DFT results

## Y₂PtZnO₆ (R3̄, no. 148)
MACE-MPA-0 (machine-learned potential) results
volume: 12.5 Å³/atom

## TaHfW2 (Fm-3m)
PET-MAD-S 1.6 (machine-learned potential) results
shear modulus (Hill average): 50.10 GPa
Young's modulus (Hill average): 137.8 GPa
elastic constant C11: 229.2 GPa
elastic constant C12: 160.1 GPa
elastic constant C44: 64.30 GPa
Poisson's ratio (Hill average): 0.375

## hcp Fe (P6₃/mmc, no. 194)
MN12-SX results
calculated band gap: 0.00 eV
measured: Fe (Im-3m): band gap 0 eV (a metal, no gap)

## LiHfRhGe (F4̄3m, no. 216)
r2SCAN meta-GGA results
formation energy: -0.76 eV/atom

## TlSbF₆ (R3̄, no. 148)
DFT (PBEsol) results
elastic constant C13: 8.42 GPa
elastic constant C33: 33.26 GPa
elastic constant C44: 5.45 GPa
Poisson's ratio (Hill average): 0.291
longitudinal speed of sound in a polycrystal: 2.196 km/s
transverse speed of sound in a polycrystal: 1.192 km/s

## KLaZr₂O₆ (Amm2, no. 38)
MACE-MPA-0 (machine-learned potential) results
remark: without LO-TO splitting
highest zone-center phonon: 753 cm-1

## ZrAl5C4 (P3m1)
DFT-LDA results
density of states within about 0.2 eV of the Fermi level: 0.315 states/eV per atom

## TiNb₂Si₂ (P4/mbm, no. 127), biaxial ε∥ = -2.25%, (001) plane
r2SCAN meta-GGA results
strain normal to the (001) plane: 1.663 %

## Bi3S3O2 (I4/mmm), at 1 GPa
evGW@r²SCAN results
calculated band gap: 0.75 eV

## CoSb2-type IrN₂, biaxial ε∥ = -1.5%, (100) plane
HSE06 hybrid DFT results
lattice constant a: 4.835 Å
lattice constant b: 4.812 Å
lattice constant c: 4.785 Å
density: 13.78 g/cm³
mean distance to the nearest neighbour: 1.605 Å
shortest distance from Ir to its first shell of neighbours: 2.007 Å

## Y₈Pd (P6̄2m, no. 189), biaxial ε∥ = -1.6%, (0001) plane
DFT-LDA results
density of states within about 0.2 eV of the Fermi level: 1.282 states/eV per atom

## SiN₂ (Pa3̄, no. 205), uniaxial strain ε = -1.2% along [001]
GFN1-xTB (tight binding) results
calculated band gap: 6.99 eV